Crystal & Space group & System & Method & Remark & Ionization potential [eV] & observed \\
\hline
tetragonal hafnium oxide & - & (1 0 0) surface, film thickness 5.3 Å & GGA-PBEsol & - & 4.65 & - \\
monoclinic ZrSnS$_{4}$ & P2/m & two-dimensional (2D) nanosheet, 2 layers thick & PBE+D3(BJ) & - & 6.56 & - \\
cubic lead fluoride (PbF$_{2}$) & Fm$\bar{3}$m & (1 1 1) surface, film thickness 13.6 Å & HSE06@PBE & - & 7.59 & - \\
monoclinic Ge$_{2}$SSe & P2$_{1}$/m & two-dimensional (2D) nanosheet, 3 layers thick & rev-vdW-DF2 & - & 4.88 & Ge2SSe (alloy, Pnma): ionisation energy 5.6 eV (XPS) \\
α-lithium aluminate & R$\bar{3}$m & (11$\bar{2}$0) surface, film thickness 5.6 Å & r²SCAN & - & 6.20 & - \\
CuI & P3m1 & sheet, 4 layers & HSE06 & - & 5.57 & CuI (F-43m): ionisation energy 6 eV (photoemission threshold) \\
tetragonal Na$_{2}$CdSnS$_{4}$ & I$\bar{4}$2m & (0 0 1) surface, film thickness 13.1 Å & GGA-PBEsol & - & 6.20 & - \\
trigonal GaAl$_{2}$PAs$_{2}$ & P3m1 & (11$\bar{2}$0) surface, film thickness 5.9 Å & r2SCAN+D3(BJ) & - & 5.60 & - \\
orthorhombic tantalum pentoxide (Ta$_{2}$O$_{5}$) & Cmmm & (0 1 0) surface, film thickness 13.0 Å & GGA-PBE & - & 5.54 & - \\
rhombohedral bismuth telluride (Bi$_{2}$Te$_{3}$) & R$\bar{3}$m & two-dimensional (2D) nanosheet, 1-layer slab & HSE06 & - & 5.75 & Bi2Te3 (R-3m): ionisation energy 5.3 eV (photoemission threshold) \\
orthorhombic InAlP$_{2}$ & Pmc2$_{1}$ & (1 1 0) surface, film thickness 10.4 Å & HSE03 & - & 5.80 & - \\
SnPtS$_{2}$Se$_{2}$ & - & two-dimensional (2D) nanosheet & GGA-PBE & - & 5.42 & - \\
PbCaO2 & Pmma & (100) surface, 9.8 Å film & GGA-PBE & - & 3.38 & - \\
monoclinic W$_{5}$S$_{6}$Se$_{4}$ & Cm & two-dimensional (2D) nanosheet, 1-layer slab & PBE+D3(BJ) & - & 5.38 & - \\
monoclinic Sb$_{4}$Se$_{3}$Te$_{3}$ & Cm & two-dimensional (2D) nanosheet, 2 layers thick & PBE+D3(BJ) & doubtful & 5.17 & - \\
orthorhombic SnSi$_{2}$C$_{3}$ & Imm2 & (1 0 0) surface, film thickness 6.5 Å & GGA-PBE & - & 5.13 & - \\
Sb2Se2Te & - & neutral Se vacancy in a sheet, 35-atom cell & HSE03 & - & 5.16 & - \\
orthorhombic LaTaN$_{2}$O & Fmmm & (1 1 0) surface, film thickness 8.4 Å & WC & - & 4.55 & - \\
chalcopyrite AgInSe2 & I-42d & (110) surface, 6.4 Å film & r2SCAN+D3(BJ)-ATM & - & 5.89 & - \\
AlIn3Se4 & P1 & sheet, 4 layers & rVV10 & doubtful & 5.53 & - \\
monoclinic HfSnS$_{4}$ & C2/m & two-dimensional (2D) nanosheet, 3 layers thick & PW91 & - & 6.57 & - \\
monoclinic Sn$_{2}$STe & Cm & (0 1 0) surface, film thickness 6.4 Å & GGA-PBEsol & - & 4.29 & - \\
GeSb$_{2}$Se$_{2}$Te$_{2}$ & - & two-dimensional (2D) nanosheet & r²SCAN & doubtful & 4.75 & - \\
orthorhombic Al$_{2}$PAs & Pmn2$_{1}$ & (1 0 0) surface, film thickness 7.9 Å & LDA & - & 5.75 & - \\
β-cesium chromium trichloride & - & (1 0 0) surface, film thickness 18.6 Å & r²SCAN & not the ground state & 3.57 & - \\
β-HgS & F-43m & (110) surface, 10.4 Å film & HSE06 & - & 6.10 & HgS (phase not stated): ionisation energy 5.9 eV (photoelectric threshold) \\
orthorhombic AgTlTe & Pnma & (0 1 0) surface, film thickness 7.4 Å & GGA-PBEsol & - & 4.71 & - \\
tetragonal InAlN$_{2}$ & I$\bar{4}$2d & (1 1 0) surface, film thickness 5.0 Å & GGA-PBEsol & - & 5.06 & - \\
monoclinic GaAl$_{5}$P$_{2}$As$_{4}$ & Cm & (0 1 0) surface, film thickness 6.0 Å & RPBE & - & 5.12 & - \\
strontium telluride (SrTe) & - & film, in (001) orientation,, slab thickness of about 13 Å & r²SCAN & - & 4.74 & - \\
2H-SiGe & - & (11$\bar{2}$0) surface, 7.8 Å layer with hydrogen surface passivation & HSE06@PBE & - & 5.14 & - \\
SnGeSb2Te5 & Cm & (010) surface, 12.4 Å film & GGA-PBE & - & 4.55 & - \\